Within PET-OMat-S (machine-learned potential), the As_i^× defect in As2In3Sb in P3m1 (24-atom supercell, elemental reference states) is found to have a formation enthalpy of 1.9 eV.
a (001)-oriented rock-salt PbTe surface in Fm-3m (9.7 Å slab) was studied in HSEsol, where its ionization potential (IP) equals 4.9 eV. Measurements on PbTe (Fm-3m) find an ionisation energy of 4.9 eV (photoemission threshold).
Cd3Mg2O6Zn in Cm was studied in PBE+D3, where its formation energy from the elements equals -1.8 eV per atom.
Within GGA-PBE, the (010) surface of CuSe2 in Pnnm (9.3 Å film) is found to have a surface energy per unit area of 0.1 J/m2.
Within LDA, the V_Zr^× defect in NZr in P63/mmc (N-rich environment, 36 atoms per supercell) (remark: doubtful: it includes the strain energy of another functional's geometry) is found to have a formation enthalpy of 0.4 eV.
Within MACE-MPA-0 (machine-learned potential), Ta3AsP2 in Cm is found to have a ΘD (elastic) of 429.6 K.
Within PBE0@PBE, SnSiC2 in P63mc is found to have a calculated minimum direct band gap of 3.901 eV.
Within LDA, a nanosheet of CdI2-type I2Mg (3 layers thick) is found to have an ionization potential (IP) of 6.4 eV.
ordered YbSe0.25S0.75 in Pm-3m was studied in PET-OMat-S (machine-learned potential), where its S-wave velocity of the polycrystalline material equals 1.967 km s⁻¹ and its ΘD (elastic) equals 240.2 K.
Within RPBE, dhcp Au is found to have a density of electronic states g(E) within roughly 0.2 eV on either side of the Fermi level of 0.289 states/eV per atom and an average vF of 13.19 10⁵ m/s.
The (11-20) surface of InAl2Sb3 in P3m1 (4.5 Å film) was studied in AM05 (remark: doubtful: it includes the strain energy of another functional's geometry), where its surface energy per unit area equals 0.4 J/m2.
The V_Ti^× defect in anatase (O2Ti) (supercell of 30 atoms) was studied in r²SCAN, where its calculated widest gap in the density of states around EF equals 2.222 eV and its calculated E_LUMO − E_HOMO equals 0.000 eV. Measurements on undoped O2Ti (anatase, I41/amd) find a band gap of 3.2 eV.
A sheet of graphite (C) in P63/mmc (3 layers) was studied in rev-vdW-DF2, where its energy of cleavage equals 0.4 J/m2.
Within r²SCAN, Cu substituting for Au (next to 2 Ag and 10 Au) in AgAu7 in Fm-3m (1 in 28) is found to have a density of electronic states g(E) within roughly 0.4 eV on either side of the Fermi level of 0.267 states/eV per atom.
ordered Al0.5In0.5N in P-4m2 was studied in GW (G0W0@PBE), where its calculated band gap equals 2.0 eV. As measured, Al0.5In0.5N (alloy, wurtzite, P63mc) has an optical gap of 2.56 eV (film, sputtered on sapphire, degenerate n-type 10^20-10^21 cm-3, Burstein-Moss shifted).
The I_S defect (next to 3 Re) in ReS4Sn in P-6m2 (sublattice concentration 1/16) was studied in optB88-vdW, where its density of electronic states g(E) within roughly 0.4 eV on either side of the Fermi level equals 0.481 states/eV per atom.
Within HSE06@PBE, a nanosheet of alpha-SeSn in Pnma (2 layers thick) is found to have a calculated minimum direct band gap of 1.475 eV. Experiment gives bulk SeSn (orthorhombic layered Pmcn, Pnma) a smallest direct gap of 1.05 eV (300 K, polarised white-light reflection/transmission).
Within GGA-PBE, Al2Ga2Sr in Imm2 is found to have a density of electronic states g(E) within roughly 0.2 eV on either side of the Fermi level of 0.224 states/eV per atom.
Within GGA-PBE, the (010) surface of In2O3 in Pbcn (5.6 Å film) is found to have an electron affinity χ of 5.6 eV. Experiment gives In2O3 (Ia-3) an electron affinity of 4.5 eV.
ordered Ge2Sn0.5Si0.5N4 in Pm was studied in GGA-PBEsol, where its crystal density equals 5.150 g cm⁻³, its mean nearest-neighbour (NN) spacing equals 1.821 Å, its a-axis length equals 7.998 Å, its length of lattice vector b equals 3.107 Å, its unit-cell parameter c equals 8.099 Å and its interaxial angle β in the conventional cell equals 118.4 °.
a (110)-oriented C2TaV surface in P4/mmm (6.5 Å slab) was studied in GGA-PBEsol (remark: doubtful: it includes the strain energy of another functional's geometry), where its surface energy per unit area equals 1.7 J/m2.
Within GGA-PBEsol, a (11-20)-oriented ordered ZnS0.5Se0.5 surface in R3m (7.8 Å slab) is found to have an electron affinity χ of 3.7 eV.
Within PW91, a neutral Cs vacancy in CsCaH3 in R-3m (under -1% of biaxial strain in the (111) plane (on the ordered crystal's own axes), 45-atom cell) (remark: doubtful) is found to have a total spin moment per cell of 0.030 μB and a largest single-site spin moment (m_max) of 0.001 μB.
Within r²SCAN+rVV10, a sheet of WReS3Te in P21/m (3 layers) is found to have an energy of cleavage of 0.4 J/m2.
The (10-10) surface of Ti3CN2 in P-3m1 (10.4 Å film) was studied in LDA (remark: doubtful: it includes the strain energy of another functional's geometry), where its surface energy per unit area equals 3.6 J/m2.
zinc-blende SnC in F-43m was studied in r²SCAN, where its a-axis length equals 5.051 Å, its crystal density equals 6.738 g cm⁻³, its mean nearest-neighbour (NN) spacing equals 2.187 Å and its d_min (non-H atoms only) equals 2.187 Å.
Within HSE06@PBE, a (100)-oriented beta-Ga2O3 surface in C2/m (18.2 Å slab) is found to have an ionization potential (IP) of 8.4 eV.
Within optB86b-vdW, GaGeO7ScSi in P1 (remark: doubtful: it includes the strain energy of another functional's geometry) is found to have a formation energy referenced to the Cm phases of Sc2GeSiO7 and Ga2GeSiO7 of 0.717 meV per atom.
The (110) facet of thorite (O4SiTh) (7.6 Å slab) was studied in r²SCAN+D3(BJ)-ATM, where its electron affinity χ equals 2.6 eV.
The (001) surface of AlN in Fm-3m (6.1 Å film) was studied in r²SCAN, where its electron affinity χ equals 1.3 eV. Experiment gives AlN (phase not stated) an electron affinity of 1.9 eV (clean surface, approximate).
a (110)-oriented B2 AlRu surface (16.8 Å slab) was studied in GGA-PBEsol, where its vacuum work function equals 4.8 eV.
The (111) surface of PtIn2 in Fm-3m (11.0 Å film) was studied in GGA-PBE (remark: doubtful: it includes the strain energy of another functional's geometry), where its surface energy per unit area equals 0.7 J/m2.